* AlNbTe4, sheet: PBE electron work function 4.80 eV
* Pd2Ni5 (C2/m), (100) surface, 8.3 Å film: LDA electron work function 5.19 eV
* AlCu(110) surface (P4/mmm, #123), 18.0 Å thick layer: PBEsol electron work function 4.53 eV
* VSe2 (P-3m1, #164), two-dimensional structure, 4 monolayers: vdW-DF-cx electron work function 5.15 eV; vs experimental value: VSe2 (P-3m1): work function 5 eV (film, 1 layer, 300 K, synchrotron photoemission)
* Ti2Nb3CN4(010) surface (Immm, #71), 4.3 Å thick layer: PBE electron work function 3.03 eV
* CaCO, (100)-oriented film, approx. thickness 9 Å, Si instead of the outermost C: PBE electron work function 4.08 eV
* HfZrSi2(010) surface (P21/m, #11), 7.6 Å thick layer: PBE electron work function 3.55 eV
* CuInO2(11-20) surface (R3m, #160), 5.1 Å thick layer: r²SCAN electron work function 4.67 eV
* BiSbSe2Te, P incorporated on the Te sublattice in a sheet, 1 in every 7 substituted: r²SCAN electron work function 5.76 eV
* HfZrN2(001) surface (I41/amd, #141), 4.6 Å thick layer: r²SCAN electron work function 2.72 eV
* CoAuIn2Al2(11-20) surface (R-3m, #166), 4.2 Å thick layer: r²SCAN electron work function 4.14 eV
* TiNbO4 (Imm2), (100) surface, 7.8 Å film: LDA electron work function 3.71 eV
* SnMoS4 (Cm, #8), two-dimensional structure, 1-layer: PBE+D3(BJ) electron work function 5.87 eV
* Cu(110) surface (Fm-3m, #225), 3.8 Å thick layer: PBEsol electron work function 4.46 eV; vs experimental value: work function 4.48 eV (fcc, single crystal, (110) face, photoemission)
* HfC, (001)-oriented film, approx. thickness 9 Å, Zr instead of the outermost Hf: RPBE electron work function 3.33 eV
* Ta2NbN3 (P-62m), (10-10) surface, 13.5 Å film: optB88-vdW electron work function 4.63 eV
* trigonal Te (P3121), (10-11) surface, 8.4 Å film: revPBE+D3(BJ) electron work function 5.17 eV; vs experimental value: Te (P3121): work function 4.95 eV
* AgCuSn (I4/mmm), (001) surface, 13.3 Å film: r²SCAN electron work function 4.56 eV
* MnP-type NiSi(001) surface (Pnma, #62), 5.5 Å thick layer: PBE electron work function 4.37 eV; vs experimental value: NiSi (Pnma): work function 4.7 eV
* TiMoSe4 (Pmma, #51), two-dimensional structure, 1-layer: PBE+D2 electron work function 5.55 eV
* MgBC(11-20) surface (P-6m2, #187), 5.7 Å thick layer: PBEsol electron work function 3.37 eV
* MnNiCl2I2 (Cm), sheet, 2 layers: rev-vdW-DF2 (remark: doubtful) electron work function 5.80 eV
* SnSe2, Br incorporated on the Se sublattice in a sheet, 12.5% Br substitution: PBE (remark: doubtful) electron work function 5.16 eV
* AuIn2 (P4/nmm), (100) surface, 8.9 Å film: r²SCAN+rVV10 electron work function 4.32 eV
* Pt2Ni3 (C2/m), (001) surface, 8.4 Å film: PBE electron work function 4.81 eV
* SrPtAs(11-20) surface (P63/mmc, #194), 10.7 Å thick layer: PW91 electron work function 3.76 eV
* bcc Cr(110) surface, 4.0 Å thick layer: RPBE (remark: doubtful) electron work function 4.27 eV; vs experimental value: Cr (Im-3m): work function 4.6 eV (clean surface)
* epsilon-FeSi(001) surface (P213, #198), 11.1 Å thick layer: r²SCAN (remark: doubtful) electron work function 4.61 eV
* ZrCo6Ge6(10-11) surface (P6/mmm, #191), 11.5 Å thick layer: r²SCAN electron work function 4.88 eV
* MoTiC2 (P-6m2), (11-20) surface, 3.6 Å film: r²SCAN electron work function 3.96 eV
* BaSnGe2(001) surface (Cmcm, #63), 10.4 Å thick layer: r²SCAN electron work function 3.64 eV
* V3B4(100) surface (Immm, #71), 5.9 Å thick layer: PBEsol electron work function 4.68 eV